{"compound": "MgAg2SnTe2Se2", "space_group": "Fmm2", "method": "SevenNet-l3i5 (machine-learned potential)", "average volume per atom [Å³ per atom]": 31}
{"compound": "intermetallic Ag5Pd3Al", "space_group": "Imm2", "method": "GGA-PBEsol", "average volume per atom [Å³ per atom]": 16}
{"compound": "copper iron germanide Cu2FeGe3", "space_group": "Cmmm", "method": "PET-OMat-S (machine-learned potential)", "average volume per atom [Å³ per atom]": 15}
{"compound": "niobium cobalt germanide Nb2Co3Ge", "space_group": "P6_3/mmc", "method": "GGA-PBEsol", "average volume per atom [Å³ per atom]": 13}
{"compound": "Cd2Zn3STe4", "space_group": "R3m", "method": "r2SCAN+rVV10", "average volume per atom [Å³ per atom]": 29}
{"compound": "HfGeSi2O8", "space_group": "Cmm2", "method": "GGA-PBEsol", "average volume per atom [Å³ per atom]": 9}
{"compound": "yttrium tin telluride Y4SnTe4", "space_group": "C2/m", "method": "GGA-PBEsol", "average volume per atom [Å³ per atom]": 31}
{"compound": "PaO2", "space_group": "Fm-3m", "method": "r2SCAN+D4", "average volume per atom [Å³ per atom]": 13, "measured": "volume 13.90 Å³/atom (diffraction)"}
{"compound": "magnesium silver fluoride Mg2AgF5", "space_group": "Cmcm", "method": "r²SCAN", "average volume per atom [Å³ per atom]": 12}
{"compound": "Ce4Cu3PtIn2", "space_group": "Amm2", "method": "GGA-PBEsol", "average volume per atom [Å³ per atom]": 22}
{"compound": "wurtzite AlSb", "space_group": "P6_3mc", "method": "r²SCAN", "average volume per atom [Å³ per atom]": 30, "measured": "AlSb (F-43m): volume 28.86 Å³/atom (diffraction)"}
{"compound": "TaNb5W4Mo4", "space_group": "Amm2", "method": "PET-MAD-S 1.6 (machine-learned potential)", "average volume per atom [Å³ per atom]": 17}
{"compound": "Ta3Pt5", "space_group": "Cmmm", "method": "PET-OMAD-S (machine-learned potential)", "average volume per atom [Å³ per atom]": 16}
{"compound": "PdPtAg2O4", "space_group": "P2/m", "method": "r²SCAN", "average volume per atom [Å³ per atom]": 13}
{"compound": "Li2AlGaSe4", "space_group": "Pc", "method": "r²SCAN", "average volume per atom [Å³ per atom]": 23}
{"compound": "Be3Zn2CdSe3Te3", "space_group": "P31m", "method": "MS1", "average volume per atom [Å³ per atom]": 24}
{"compound": "intermetallic V6Cr4MoIn", "space_group": "Immm", "method": "SevenNet-l3i5 (machine-learned potential)", "average volume per atom [Å³ per atom]": 14}
{"compound": "Zr4Pt4SnGeSi2", "space_group": "Pm", "method": "MACE-MPA-0 (machine-learned potential)", "average volume per atom [Å³ per atom]": 20}
{"compound": "GeC2N4", "space_group": "Pn-3m", "method": "HSE", "average volume per atom [Å³ per atom]": 23}
{"compound": "intermetallic RhNi2Al4", "space_group": "C2/m", "method": "GGA-PBEsol", "average volume per atom [Å³ per atom]": 13}
{"compound": "intermetallic Pd2Sn3", "space_group": "P6_3/mmc", "method": "mBEEF", "average volume per atom [Å³ per atom]": 21}
{"compound": "CaPtCuGa2", "space_group": "P4/nmm", "method": "r²SCAN", "average volume per atom [Å³ per atom]": 18}
{"compound": "LaRhGe", "space_group": "P63/mmc", "method": "MACE-MPA-0 (machine-learned potential)", "average volume per atom [Å³ per atom]": 23}
{"compound": "VRh2Pt", "space_group": "Ama2", "method": "PET-OMat-S (machine-learned potential)", "average volume per atom [Å³ per atom]": 14}
{"compound": "Cs2CuBrCl6", "space_group": "I4/mmm", "method": "GGA-PBEsol", "average volume per atom [Å³ per atom]": 29}
{"compound": "hafnium titanium platinum sulfide HfTiPt2S8", "space_group": "P2/m", "method": "r2SCAN+D3(BJ)", "average volume per atom [Å³ per atom]": 20}
{"compound": "GaAlBSb3", "space_group": "Cm", "method": "GGA-PBEsol", "average volume per atom [Å³ per atom]": 25}
{"compound": "Al2PAs", "space_group": "I-42d", "method": "PBEsol+D3(BJ)", "average volume per atom [Å³ per atom]": 21}
{"compound": "neodymium scandium oxide NdScO4", "space_group": "Cm", "method": "SevenNet-0 (machine-learned potential)", "average volume per atom [Å³ per atom]": 13}
{"compound": "Ba8Ca", "space_group": "I4/mmm", "method": "GGA-PBEsol", "average volume per atom [Å³ per atom]": 56}
{"compound": "CuPbAsO4", "space_group": "P-1", "method": "r²SCAN", "average volume per atom [Å³ per atom]": 15}
{"compound": "BaSrCoVO6", "space_group": "F-43m", "method": "r²SCAN", "average volume per atom [Å³ per atom]": 11}